Relaxed structures from a DFT study of interstitial Co in Pb2ZrTiO6 (R3m)

They can include metastable forms and reference structures, such as a clean host or a free molecule. Learned potentials proposed many of the starting structures, and made any amorphous part.

A periodic cell (CoO36Pb12Ti6Zr6, charge -1), relaxed in r2SCAN with forces of up to 0.25 eV/Å left:
61
Lattice="5.7339 -6.621 -4.7477 -2.867 8.2762 -4.7477 5.7339 6.621 4.7477" pbc="T T T"
O 4.218 2.494 -7.545
Ti 2.842 1.604 -6.271
O 4.334 0.722 -5.299
O 4.343 5.694 -5.184
O 1.39 5.797 -5.199
O 7.17 5.765 -5.244
O 2.897 3.188 -5.132
O 5.504 -1.88 -4.875
Pb 3.05 -1.655 -4.86
Pb 5.613 3.4 -4.742
Pb 2.915 8.233 -4.734
Co 1.541 2.271 -4.155
Zr 5.772 -0.016 -3.887
Zr 2.652 4.821 -3.825
Zr 8.57 4.947 -3.827
O 3.044 6.737 -2.881
O 8.702 6.719 -2.89
O 3.084 -3.239 -2.837
O 0.153 1.778 -2.842
O 5.679 1.77 -2.84
O 4.332 4.145 -2.761
O 7.047 4.13 -2.787
O 1.469 8.93 -2.783
O 7.25 9.039 -2.786
O 4.235 9.118 -2.794
O 7.212 -0.933 -2.749
O 4.176 -0.772 -2.733
Pb 5.647 -3.21 -2.646
Pb -0.08 6.724 -2.558
Pb 5.446 6.486 -2.543
Pb 8.75 1.547 -2.412
Pb 3.183 1.562 -2.335
O 1.361 4.747 -2.209
Ti 0.14 3.327 -1.663
Ti 2.834 -1.626 -1.484
Ti 2.799 8.251 -1.48
Ti 8.535 -1.71 -1.444
Ti 5.805 3.3 -1.429
O 10.104 2.273 -0.595
Pb 5.389 10.078 -0.583
O 8.5 -0.058 -0.469
O 7.237 2.492 -0.537
O 1.518 2.556 -0.474
O 5.641 4.897 -0.45
O 1.487 7.272 -0.517
O 7.252 7.265 -0.521
O 4.307 7.424 -0.529
O 4.306 12.316 -0.549
O 2.747 -0.068 -0.428
O 4.432 2.412 -0.4
O 2.844 9.822 -0.427
Pb 2.816 4.954 -0.178
Pb 0.037 0.07 -0.063
Zr 8.643 1.632 0.842
Zr 5.772 6.613 0.828
Zr 2.863 1.687 0.921
O 2.962 3.399 1.978
O 7.19 5.6 1.951
O 4.279 5.818 2.046
O 4.41 10.748 1.987
Pb 5.591 3.555 2.243

A periodic cell (CoO78Pb26Ti13Zr13, charge -1), relaxed in r2SCAN with forces of up to 0.11 eV/Å left:
131
Lattice="11.4679 -3.3105 4.7477 8.6009 1.6552 -9.4954 2.867 8.2762 9.4954" pbc="T T T"
O 9.901 2.54 -7.619
Ti 8.607 1.638 -6.247
O 7.259 0.727 -5.285
O 12.963 0.724 -5.316
O 10.116 0.925 -5.334
O 8.527 3.296 -5.323
Pb 11.461 3.303 -4.813
Zr 11.477 -0.018 -3.902
Zr 17.245 -0.01 -3.901
Zr 8.609 5.01 -3.892
O 12.926 -0.986 -2.856
O 18.686 -0.98 -2.879
O 15.647 -0.756 -2.899
O 5.764 1.738 -2.861
O 11.556 1.714 -2.853
O 17.349 1.755 -2.894
O 10.077 3.982 -2.905
O 7.108 4.087 -2.87
O 12.788 4.113 -2.85
Pb 14.371 1.717 -2.457
Pb 8.559 1.816 -2.502
Pb 11.495 6.737 -2.464
Ti 14.364 -1.701 -1.567
Ti 5.76 3.344 -1.48
Ti 17.182 3.292 -1.49
Ti 11.465 3.38 -1.526
O 8.461 -0.021 -0.565
O 15.786 2.353 -0.57
O 10.011 2.494 -0.608
O 7.225 2.556 -0.572
O 11.387 4.978 -0.579
O 10.125 7.563 -0.582
O 2.772 -0.052 -0.513
O 14.364 -0.052 -0.514
Pb 11.16 0.208 -0.482
O 4.415 2.459 -0.477
O 12.867 2.493 -0.499
O 18.636 2.509 -0.537
O 17.041 4.928 -0.515
O 12.965 7.351 -0.545
Pb 17.171 0.052 -0.051
Pb 5.752 -0.021 -0.018
Pb 14.387 4.886 -0.038
Pb 8.57 5.018 -0.034
Co 13.096 -1.038 0.473
Zr 14.196 1.513 0.909
Zr 2.874 1.677 0.89
Zr 8.591 1.682 0.881
Zr 11.477 6.619 0.873
Zr 17.215 6.604 0.891
O 10.173 0.767 1.77
O 14.563 3.429 1.826
O 11.708 -1.504 1.857
O 4.329 0.665 1.882
O 15.857 0.787 1.911
O 7.033 0.887 1.882
O 8.641 3.411 1.909
O 20.233 3.425 1.882
O 12.919 5.604 1.885
O 7.193 5.678 1.875
O 18.677 5.651 1.896
O 9.883 5.848 1.865
O 15.628 5.875 1.897
O 11.619 8.368 1.876
O 2.989 3.377 1.953
Pb 17.001 3.255 2.223
Pb 8.678 -1.705 2.3
Pb 5.724 3.296 2.316
Pb 11.469 3.319 2.287
Pb 8.564 8.239 2.261
Pb 14.349 8.29 2.264
Pb 14.628 -1.77 2.355
O 12.86 1.398 2.447
Ti 11.593 0.017 3.108
Ti 20.04 4.944 3.246
Ti 14.318 4.954 3.225
Ti 5.746 -0.013 3.252
Ti 8.589 4.955 3.253
O 10.074 -0.913 4.098
O 7.208 -0.743 4.186
O 12.969 -0.685 4.229
O 5.61 1.655 4.172
O 17.186 1.676 4.181
O 12.953 3.991 4.17
O 7.173 4.106 4.2
O 18.741 4.068 4.232
O 4.309 4.222 4.242
O 15.812 4.189 4.165
O 10.049 4.265 4.221
O 8.499 6.626 4.167
O 14.216 6.585 4.183
O 19.961 6.631 4.165
O 11.141 1.625 4.302
Pb 8.726 1.545 4.648
Pb 14.249 1.648 4.595
Pb 5.773 6.565 4.703
Pb 11.47 6.579 4.696
Pb 17.25 6.629 4.687
Zr 11.425 3.249 5.622
Zr 5.756 3.284 5.634
Zr 17.167 3.299 5.619
Zr 8.621 8.261 5.585
O 12.929 2.323 6.601
O 11.61 5.04 6.614
O 17.376 5.071 6.569
O 4.298 7.243 6.64
O 10.048 7.248 6.611
O 7.025 7.472 6.609
O 12.76 7.466 6.601
O 7.146 2.282 6.679
O 15.652 2.545 6.711
O 9.84 2.589 6.7
O 5.849 5.027 6.652
Pb 11.502 -0.055 7.035
Pb 8.619 4.921 7.047
Pb 14.21 4.936 7.005
Ti 14.351 1.649 7.989
Ti 5.752 6.584 8.017
Ti 11.429 6.623 7.969
O 12.917 0.732 8.91
O 14.137 3.291 8.947
O 15.863 5.572 8.901
O 10.082 5.663 8.91
O 18.735 5.831 8.884
O 7.234 5.872 8.94
O 12.942 5.885 8.904
Pb 11.54 3.358 9.452
Zr 14.391 4.983 10.329
O 12.772 4.259 11.359
O 8.723 6.722 11.364
Pb 14.372 4.972 14.182

A periodic cell (CoO78Pb26Ti13Zr13, atomic moments summing to 1.1 μB), relaxed in r2SCAN:
131
Lattice="11.4679 -3.3105 4.7477 8.6009 1.6552 -9.4954 2.867 8.2762 9.4954" pbc="T T T"
O 9.93 2.473 -7.639
Ti 8.684 1.644 -6.272
O 7.207 0.83 -5.332
O 10.082 0.828 -5.328
O 12.948 0.786 -5.317
O 8.657 3.307 -5.327
Pb 11.515 3.341 -4.791
Zr 11.489 0.029 -3.868
Zr 17.213 0.011 -3.911
Zr 8.656 5.005 -3.875
O 12.962 -0.935 -2.882
O 18.687 -0.914 -2.869
O 15.677 -0.822 -2.865
O 11.542 1.773 -2.874
O 17.201 1.756 -2.874
O 7.108 4.109 -2.936
O 10.124 4.067 -2.87
O 12.812 4.146 -2.893
O 5.769 1.735 -2.792
Pb 8.562 1.796 -2.466
Pb 14.434 1.753 -2.46
Pb 11.506 6.615 -2.438
Ti 5.698 3.308 -1.554
Ti 14.343 -1.64 -1.524
Ti 11.505 3.316 -1.508
Ti 17.244 3.398 -1.528
O 8.559 0.023 -0.586
O 14.248 0.032 -0.556
O 10.087 2.466 -0.575
O 15.821 2.474 -0.583
O 7.231 2.555 -0.6
O 12.96 2.57 -0.573
O 18.68 2.573 -0.571
O 11.452 4.994 -0.592
O 17.197 5 -0.57
O 12.907 7.446 -0.585
O 10.064 7.509 -0.566
O 2.856 -0.037 -0.521
Pb 17.598 0.262 -0.547
O 4.356 2.501 -0.485
Pb 5.779 0.046 -0.056
Pb 8.575 4.968 -0.056
Pb 11.497 0.041 -0.039
Pb 14.38 4.949 -0.037
Co 15.664 -0.873 0.613
Zr 8.619 1.685 0.85
Zr 2.922 1.643 0.873
Zr 14.372 1.658 0.868
Zr 11.489 6.606 0.863
O 7.065 0.845 1.848
O 11.55 -1.538 1.861
O 4.375 0.749 1.906
O 10.083 0.731 1.859
O 15.833 0.775 1.943
O 12.773 0.889 1.874
O 2.828 3.391 1.887
O 8.649 3.425 1.866
O 14.413 3.433 1.86
O 20.123 3.429 1.881
O 7.232 5.701 1.876
O 12.979 5.715 1.876
O 18.729 5.728 1.857
O 9.924 5.814 1.862
O 15.676 5.822 1.878
O 11.509 8.378 1.863
Pb 8.594 -1.604 2.285
Pb 5.821 3.34 2.292
Pb 11.522 3.311 2.298
Pb 17.253 3.273 2.297
Pb 14.416 8.215 2.292
Pb 8.705 8.278 2.288
Pb 14.045 -1.818 2.356
Ti 5.739 0.02 3.243
Ti 8.64 4.992 3.241
Ti 14.367 4.963 3.246
Ti 20.092 4.983 3.247
Ti 11.45 0.037 3.251
O 7.206 -0.784 4.148
O 17.227 1.684 4.144
O 4.339 4.164 4.149
O 10.035 -0.839 4.154
O 12.874 -0.754 4.233
O 5.724 1.659 4.186
O 11.392 1.684 4.168
O 7.21 4.114 4.175
O 12.941 4.095 4.165
O 18.666 4.13 4.178
O 10.081 4.192 4.159
O 15.809 4.166 4.165
O 8.618 6.633 4.166
O 14.335 6.617 4.177
O 20.04 6.64 4.163
Pb 14.382 1.633 4.689
Pb 8.62 1.686 4.695
Pb 11.478 6.645 4.705
Pb 17.213 6.618 4.708
Pb 5.768 6.685 4.714
Zr 5.757 3.348 5.611
Zr 11.491 3.34 5.615
Zr 17.222 3.32 5.611
Zr 8.617 8.324 5.613
O 7.22 2.406 6.63
O 12.95 2.373 6.615
O 15.668 2.428 6.582
O 9.918 2.495 6.595
O 5.712 5.084 6.621
O 11.494 5.074 6.619
O 17.235 5.063 6.616
O 7.127 7.363 6.624
O 10.121 7.369 6.596
O 12.833 7.408 6.619
O 4.414 7.458 6.605
Pb 11.719 0.06 6.974
Pb 8.677 5.095 7.024
Pb 14.38 5.076 7.024
Ti 14.39 1.694 7.987
Ti 5.766 6.591 8.002
Ti 11.493 6.675 7.979
O 12.955 0.825 8.927
O 14.339 3.324 8.915
O 18.627 5.746 8.945
O 7.185 5.799 8.926
O 10.044 5.806 8.902
O 12.917 5.837 8.922
O 15.768 5.78 8.899
Pb 11.465 3.325 9.448
Pb 2.878 8.255 9.466
Zr 14.31 4.969 10.336
Zr 8.629 4.985 10.366
O 12.816 4.129 11.368
O 8.648 6.744 11.354

A periodic cell (CoO78Pb26Ti13Zr13, atomic moments summing to 1.1 μB), relaxed in r2SCAN:
131
Lattice="11.4679 -3.3105 4.7477 8.6009 1.6552 -9.4954 2.867 8.2762 9.4954" pbc="T T T"
O 9.97 2.376 -7.629
Ti 8.594 1.699 -6.244
O 10.018 0.808 -5.319
O 12.887 0.815 -5.319
O 15.757 0.781 -5.317
O 7.157 0.869 -5.308
O 8.627 3.327 -5.311
Pb 11.531 3.381 -4.797
Zr 11.472 0.022 -3.861
Zr 17.209 0.005 -3.862
Zr 8.622 4.979 -3.875
O 15.713 -0.929 -2.864
O 18.723 -0.879 -2.864
O 13.006 -0.833 -2.862
O 5.74 1.774 -2.868
O 11.461 1.778 -2.871
O 17.178 1.761 -2.882
O 7.108 4.08 -2.88
O 12.863 4.063 -2.851
O 10.167 4.158 -2.872
Pb 8.571 1.661 -2.451
Pb 14.329 1.704 -2.46
Pb 11.524 6.586 -2.451
Ti 14.332 -1.647 -1.506
Ti 5.747 3.303 -1.507
Ti 11.473 3.306 -1.502
Ti 17.199 3.328 -1.492
O 2.842 0.011 -0.581
O 8.605 0.018 -0.579
O 14.353 -0.011 -0.557
O 7.196 2.47 -0.583
O 10.036 2.515 -0.559
O 12.908 2.467 -0.575
O 15.759 2.491 -0.577
O 18.606 2.467 -0.562
O 11.534 4.963 -0.568
O 17.204 4.973 -0.557
O 12.876 7.486 -0.571
O 4.335 2.437 -0.523
O 9.989 7.395 -0.548
Pb 11.506 -0.057 -0.05
Pb 5.716 -0.003 -0.034
Pb 17.238 0.053 -0.026
Pb 8.591 4.957 -0.036
Pb 14.311 4.954 -0.042
Co 4.424 4.08 0.673
Zr 8.643 1.618 0.846
Zr 14.34 1.648 0.853
Zr 2.867 1.698 0.873
Zr 17.204 6.612 0.875
Zr 11.472 6.654 0.861
O 11.519 -1.577 1.875
O 4.335 0.691 1.88
O 10.135 0.741 1.862
O 12.852 0.741 1.891
O 7.056 0.827 1.877
O 15.869 0.829 1.916
O 8.55 3.389 1.876
O 14.324 3.404 1.861
O 20.014 3.428 1.875
O 10.03 5.647 1.888
O 13 5.749 1.857
O 15.712 5.717 1.906
O 7.329 5.828 1.879
O 18.742 5.801 1.885
O 11.43 8.367 1.891
O 2.839 3.365 1.995
Pb 8.536 -1.771 2.302
Pb 14.192 -1.649 2.295
Pb 17.173 3.334 2.303
Pb 11.399 3.481 2.262
Pb 8.594 8.346 2.299
Pb 14.301 8.431 2.281
Pb 6.072 3.109 2.354
Ti 11.4 -0.004 3.236
Ti 14.347 5.053 3.229
Ti 5.729 -0.044 3.261
Ti 20.061 4.942 3.253
Ti 8.613 5.034 3.264
O 12.846 4.193 4.142
O 10.02 -0.856 4.176
O 12.89 -0.823 4.182
O 5.727 1.604 4.235
O 11.404 1.633 4.188
O 17.311 1.668 4.212
Pb 13.976 1.902 4.241
O 10.011 4.123 4.182
O 15.703 4.08 4.186
O 7.183 4.214 4.232
O 18.584 4.193 4.174
O 8.671 6.649 4.184
O 14.348 6.621 4.212
O 20.082 6.611 4.185
O 4.217 4.139 4.303
Pb 11.472 -3.286 4.715
Pb 8.644 1.661 4.741
Pb 5.734 6.637 4.707
Pb 17.205 6.61 4.721
Pb 11.475 6.715 4.704
Zr 5.749 3.338 5.636
Zr 17.197 3.301 5.629
Zr 11.446 3.368 5.631
Zr 8.588 8.309 5.631
O 12.993 2.446 6.537
O 9.97 2.419 6.643
O 7.268 2.453 6.633
O 11.447 5.088 6.648
O 17.143 5.069 6.617
O 7.112 7.349 6.627
O 4.413 7.426 6.595
O 10.13 7.442 6.618
O 12.823 7.405 6.628
O 15.74 2.42 6.732
O 5.697 5.06 6.667
Pb 11.522 0.133 7.045
Pb 14.352 4.96 7.044
Pb 8.595 5.031 7.064
Ti 14.399 1.644 7.952
Ti 5.736 6.639 8.003
Ti 11.468 6.625 7.996
O 12.826 0.923 8.911
O 14.296 3.342 8.899
O 18.611 5.745 8.921
O 10.008 5.834 8.916
O 12.895 5.827 8.946
O 15.748 5.818 8.918
O 7.156 5.814 8.953
Pb 11.523 3.263 9.443
Zr 14.319 4.938 10.358
O 12.825 4.072 11.389
O 8.653 6.716 11.375

A periodic cell (CoO36Pb12Ti6Zr6, atomic moments summing to 1.1 μB), relaxed in r2SCAN with forces of up to 0.13 eV/Å left:
61
Lattice="5.7339 -6.621 -4.7477 -2.867 8.2762 -4.7477 5.7339 6.621 4.7477" pbc="T T T"
O 4.259 2.458 -7.624
Ti 2.841 1.611 -6.275
O 5.693 -1.654 -5.31
O 4.287 0.813 -5.336
O 3.002 3.317 -5.33
O 1.425 5.779 -5.3
O 4.335 5.799 -5.315
O 7.132 5.8 -5.273
Pb 2.975 -1.749 -4.857
Pb 5.644 3.286 -4.854
Zr 5.797 -0.001 -3.979
Zr 2.796 4.885 -3.886
Zr 8.526 4.946 -3.881
O 4.212 -0.787 -2.874
O 5.573 1.753 -2.888
O 4.433 4.198 -2.911
O 2.947 6.708 -2.925
O 8.652 6.739 -2.872
O 7.335 9.145 -2.892
O 7.255 -0.787 -2.837
O 7.12 4.012 -2.845
O 1.365 4.058 -2.796
O 4.332 9.05 -2.77
O 1.597 9.164 -2.841
Pb 5.872 -3.528 -2.567
Pb 3.031 1.473 -2.563
Pb -0.171 6.482 -2.565
Pb 5.439 6.587 -2.577
Pb 8.677 1.637 -2.495
Ti 2.823 8.32 -1.576
Ti 2.886 -1.698 -1.54
Ti 8.61 -1.672 -1.541
Ti 0.035 3.268 -1.53
Ti 5.739 3.336 -1.542
O 2.933 0.018 -0.599
O 8.634 0.01 -0.584
O 4.172 2.626 -0.599
O 9.958 2.567 -0.596
O 5.708 4.999 -0.585
O 4.283 7.414 -0.587
O 1.441 7.511 -0.571
Pb 5.743 -0.434 -0.538
O 1.301 2.407 -0.499
O 7.172 2.525 -0.534
O 7.187 7.546 -0.509
O 3.002 9.917 -0.497
O 4.358 12.486 -0.492
Pb 5.514 9.901 -0.152
Pb 0.054 0.031 -0.057
Pb 2.961 4.954 -0.099
Co 5.664 1.844 0.539
Zr 2.917 1.636 0.819
Zr 8.599 1.627 0.849
Zr 5.766 6.662 0.781
O 4.248 5.693 1.839
O 2.769 3.424 1.852
O 8.6 3.442 1.868
O 7.216 5.771 1.902
O 5.55 8.396 1.86
O 4.411 10.85 1.872
Pb 5.784 3.674 2.316

A periodic cell (CoO36Pb12Ti6Zr6, charge +7, net moment 4 μB), relaxed in HSE06 with forces of up to 0.17 eV/Å left:
61
Lattice="5.7339 -6.621 -4.7477 -2.867 8.2762 -4.7477 5.7339 6.621 4.7477" pbc="T T T"
O 3.02 0.2 -7.687
O 3.946 2.929 -7.577
Pb 2.632 4.563 -6.885
Ti 2.855 1.504 -6.277
O 4.146 5.528 -5.588
O 4.36 0.936 -5.336
O 7.024 5.825 -5.345
O 2.533 3.22 -5.235
O 1.423 5.915 -5.237
O 5.747 -1.829 -5.031
Pb 5.776 3.526 -4.891
Co 7.093 -2.49 -4.119
Zr 5.622 0.164 -3.896
Zr 8.629 5.034 -3.934
Zr 2.836 4.949 -3.827
O 7.052 -1.132 -2.998
O 3.559 -3.279 -2.873
O 4.315 3.951 -2.891
O 7.098 8.912 -2.864
O 0.188 1.753 -2.837
O 5.973 1.758 -2.754
O 1.284 4.247 -2.765
O 7.058 4.279 -2.807
O 3.017 6.68 -2.783
O 4.15 9.332 -2.8
O 4.156 -0.54 -2.688
Pb 8.626 1.713 -2.732
O 1.372 8.962 -2.732
Pb 3.031 1.825 -2.554
Pb 5.91 6.659 -2.586
Pb 0.24 6.673 -2.531
Ti -0.13 3.236 -1.752
Ti 8.67 -1.58 -1.62
Ti 2.941 8.538 -1.614
Ti 2.888 -1.55 -1.473
Ti 5.814 3.316 -1.522
O 10.064 2.331 -0.676
O 4.338 12.279 -0.689
O 8.294 -0.051 -0.615
O 4.381 2.299 -0.568
O 5.425 5.022 -0.579
Pb 3.27 5.664 -0.608
O 7.272 7.224 -0.588
O 1.596 7.247 -0.511
O 4.364 7.599 -0.517
O 2.744 9.914 -0.452
O 2.618 -0.037 -0.413
O 1.433 2.74 -0.426
O 7.192 2.832 -0.37
Pb 5.763 -0.09 -0.312
Pb 5.706 9.99 -0.249
Pb 0.05 0.114 -0.079
Pb 8.685 4.88 -0.118
Zr 8.63 1.596 0.725
Zr 2.992 1.623 0.791
Zr 5.855 6.64 0.884
O 2.739 3.556 1.588
O 7.237 5.443 1.786
O 4.12 5.897 1.87
O 4.318 10.667 1.916
Pb 5.837 3.448 2.122

A periodic cell (CoO36Pb12Ti6Zr6, charge +6, net moment 1 μB), relaxed in HSE06 with forces of up to 0.13 eV/Å left:
61
Lattice="5.7339 -6.621 -4.7477 -2.867 8.2762 -4.7477 5.7339 6.621 4.7477" pbc="T T T"
O 3.978 2.496 -7.702
Ti 2.89 1.644 -6.169
O 7.376 5.931 -5.457
O 5.612 -1.689 -5.281
O 4.278 0.866 -5.307
O 1.465 5.877 -5.324
O 2.792 3.3 -5.229
O 4.464 5.746 -5.131
Pb 3.091 -1.639 -4.994
Pb 5.764 3.132 -4.853
Pb 0.091 3.292 -4.851
Pb 8.106 8.481 -4.507
Zr 2.926 4.924 -3.851
Zr 8.598 4.931 -3.925
Zr 5.866 -0.075 -3.835
O 6.924 4.225 -2.976
O 8.392 6.776 -2.952
O 3.044 -3.114 -2.939
O 4.174 -0.768 -2.903
O 1.224 4.266 -2.879
O 1.267 8.913 -2.865
O 3.889 9.431 -2.899
O 5.66 1.729 -2.804
O 2.87 6.747 -2.833
O 7.299 -0.942 -2.726
Pb 3.063 1.585 -2.691
O 7.048 9.198 -2.741
Pb 2.247 10.828 -2.673
O 4.154 3.989 -2.586
Pb 5.837 6.468 -2.582
Pb 5.547 -3.456 -2.525
Pb 8.839 1.673 -2.462
Pb 0.062 6.51 -2.471
Ti 2.999 -1.652 -1.611
Ti 0.123 3.321 -1.583
Ti 8.475 -1.668 -1.482
Ti 5.861 3.336 -1.534
Ti 2.829 8.076 -1.481
O 7.376 2.644 -0.707
O 2.572 9.976 -0.671
O 4.23 12.502 -0.69
O 2.989 0.04 -0.65
O 1.606 2.664 -0.632
O 5.731 5.027 -0.632
O 10.241 2.282 -0.504
O 1.415 7.405 -0.519
O 7.231 7.455 -0.512
O 4.259 7.555 -0.513
O 8.709 -0.042 -0.426
Pb 3.119 4.682 -0.264
Pb 5.544 -0.113 -0.166
O 4.618 2.559 -0.125
Zr 2.636 1.49 0.709
Zr 5.776 6.703 0.71
Zr 8.407 1.777 0.874
O 5.772 8.444 1.814
O 3.069 3.273 1.985
O 4.484 5.708 2.027
O 7.11 5.714 2.005
O 4.217 10.655 1.958
Co 5.827 4.997 3.017

A periodic cell (CoO36Pb12Ti6Zr6, charge +5, net moment 2 μB), relaxed in HSE06 with forces of up to 0.15 eV/Å left:
61
Lattice="5.7339 -6.621 -4.7477 -2.867 8.2762 -4.7477 5.7339 6.621 4.7477" pbc="T T T"
O 1.643 2.527 -7.559
O 2.978 0.117 -7.533
O 4.339 2.55 -7.537
Pb 2.947 4.78 -7.214
Ti 2.831 1.594 -6.174
O 7.217 5.9 -5.396
O 5.774 -1.584 -5.309
O 2.963 3.345 -5.271
O 4.255 5.942 -5.277
O 4.338 0.95 -5.223
O 1.283 5.782 -5.198
Pb 5.574 3.145 -4.882
Zr 5.565 -0.057 -3.857
Zr 2.791 4.94 -3.883
Zr 8.561 4.965 -3.859
O 7.275 -0.723 -2.897
O 4.455 4.215 -2.899
O -1.24 4.262 -2.924
O 4.373 8.922 -2.901
O 1.766 9.431 -2.875
O 4.089 -0.917 -2.807
O 5.786 1.759 -2.775
O 2.821 6.737 -2.807
Pb 8.332 1.518 -2.71
O 1.465 4.041 -2.728
O 7.209 4.084 -2.715
Pb 3.424 10.84 -2.693
Pb 5.632 6.4 -2.582
Pb 2.661 1.704 -2.46
Pb -0.172 6.507 -2.478
Ti 8.445 -1.667 -1.618
Ti -0.095 3.286 -1.566
Ti 2.948 -1.586 -1.46
Ti 5.59 3.326 -1.527
Ti 2.822 8.117 -1.49
O 8.484 0.083 -0.665
O 3.12 10.028 -0.666
O 4.121 2.658 -0.641
O 5.741 5.056 -0.635
O 4.088 12.604 -0.635
O 2.807 0.028 -0.492
O 1.311 2.503 -0.488
O 9.914 2.678 -0.542
O 4.21 7.472 -0.469
O 1.433 7.611 -0.478
O 7.216 7.509 -0.446
Pb 2.558 4.858 -0.266
Pb 5.898 -0.105 -0.155
O 6.86 2.583 -0.162
Pb 8.365 4.703 -0.193
Pb 5.679 9.901 -0.103
Pb 0.278 0.262 0.158
Zr 8.79 1.5 0.746
Zr 5.665 6.678 0.731
Zr 2.967 1.755 0.871
O 2.658 3.495 1.876
O 5.703 8.413 1.9
O 8.335 3.278 1.987
O 4.351 5.67 2.012
O 6.969 5.668 2.029
Co 5.636 4.944 3.03

A periodic cell (CoO36Pb12Ti6Zr6, charge +4, net moment 3 μB), relaxed in HSE06:
61
Lattice="5.7339 -6.621 -4.7477 -2.867 8.2762 -4.7477 5.7339 6.621 4.7477" pbc="T T T"
O 4.183 2.408 -7.593
Co 1.314 4.065 -6.381
Ti 2.926 1.541 -6.284
O 2.617 3.315 -5.367
O 1.32 5.575 -5.372
O 7.098 5.667 -5.322
O 4.278 5.755 -5.323
O 5.648 -1.691 -5.242
O 4.206 0.799 -5.241
Pb 3.086 -1.57 -4.852
Pb 5.773 3.462 -4.826
Zr 5.769 0.085 -3.855
Zr 2.852 4.957 -3.89
Zr 8.553 5.049 -3.873
O 4.194 -0.91 -2.858
O 4.27 3.99 -2.903
O 7.011 4.099 -2.866
O 2.717 6.675 -2.866
O 8.441 6.779 -2.858
O 4.187 8.969 -2.913
Pb 6.274 -2.969 -2.766
O 7.199 -0.907 -2.816
O 5.633 1.737 -2.784
O 1.269 4.074 -2.816
O 1.518 9.08 -2.8
O 7.121 9.223 -2.684
Pb 8.73 1.718 -2.509
Pb 3.064 1.8 -2.503
Pb 0.199 6.564 -2.454
Pb 5.748 6.686 -2.415
Ti 2.785 -1.562 -1.538
Ti 8.702 -1.616 -1.5
Ti 5.761 3.315 -1.518
Ti 2.854 8.28 -1.498
Ti 0.048 3.316 -1.429
O 4.22 2.521 -0.559
O 9.969 2.475 -0.563
O 5.57 4.962 -0.582
O 2.835 -0.06 -0.504
O 8.611 -0.054 -0.52
O 1.32 2.43 -0.471
O 7.077 2.498 -0.503
O 7.16 7.366 -0.549
O 1.411 7.456 -0.547
O 4.278 7.469 -0.528
O 2.948 9.903 -0.515
O 4.223 12.481 -0.533
Pb 0.171 0.102 -0.093
Pb 3.089 4.958 -0.149
Pb 5.789 -0.037 -0.049
Pb 5.381 9.744 0.203
Zr 8.507 1.615 0.718
Zr 2.932 1.603 0.884
Zr 5.809 6.541 0.851
O 2.784 3.393 1.861
O 7.233 5.587 1.893
O 4.222 5.687 1.904
O 5.582 8.311 1.895
O 4.262 10.668 1.909
O 8.663 3.21 2.079
Pb 5.788 3.291 2.327

A periodic cell (CoO36Pb12Ti6Zr6, charge +3, net moment 2 μB), relaxed in HSE06 with forces of up to 0.17 eV/Å left:
61
Lattice="5.7339 -6.621 -4.7477 -2.867 8.2762 -4.7477 5.7339 6.621 4.7477" pbc="T T T"
O 4.2 2.392 -7.604
Co 1.351 4.091 -6.41
Ti 2.924 1.569 -6.27
O 2.662 3.3 -5.35
O 1.33 5.621 -5.362
O 7.1 5.685 -5.316
O 4.301 5.772 -5.307
O 5.629 -1.699 -5.229
O 4.206 0.808 -5.237
Pb 3.072 -1.579 -4.844
Pb 5.766 3.475 -4.825
Zr 5.771 0.082 -3.863
Zr 2.846 4.946 -3.914
Zr 8.562 5.042 -3.865
O 4.174 -0.861 -2.863
O 4.26 3.99 -2.9
O 7 4.117 -2.862
O 2.715 6.669 -2.878
O 8.442 6.772 -2.852
O 4.188 8.971 -2.902
Pb 6.271 -2.995 -2.817
O 7.188 -0.915 -2.821
O 5.632 1.743 -2.799
O 1.278 4.097 -2.789
O 1.509 9.057 -2.806
O 7.129 9.192 -2.711
Pb 8.742 1.705 -2.485
Pb 3.076 1.786 -2.509
Pb 0.199 6.553 -2.46
Pb 5.767 6.691 -2.407
Ti 2.808 -1.572 -1.532
Ti 8.682 -1.625 -1.49
Ti 0.051 3.312 -1.451
Ti 5.769 3.315 -1.515
Ti 2.849 8.281 -1.496
O 4.223 2.511 -0.568
O 9.966 2.47 -0.567
O 5.565 4.954 -0.57
O 1.404 7.436 -0.561
O 2.825 -0.058 -0.504
O 8.588 -0.045 -0.533
O 1.31 2.441 -0.454
O 7.078 2.496 -0.511
O 4.257 7.449 -0.523
O 7.156 7.357 -0.545
O 2.901 9.895 -0.514
O 4.219 12.473 -0.532
Pb 3.098 4.964 -0.154
Pb 0.156 0.088 -0.073
Pb 5.816 -0.054 -0.044
Pb 5.39 9.745 0.164
Zr 8.524 1.626 0.744
Zr 2.943 1.598 0.878
Zr 5.807 6.552 0.869
O 2.786 3.381 1.866
O 7.218 5.587 1.906
O 4.216 5.691 1.899
O 5.589 8.31 1.914
O 4.255 10.666 1.92
O 8.647 3.247 2.039
Pb 5.801 3.312 2.335
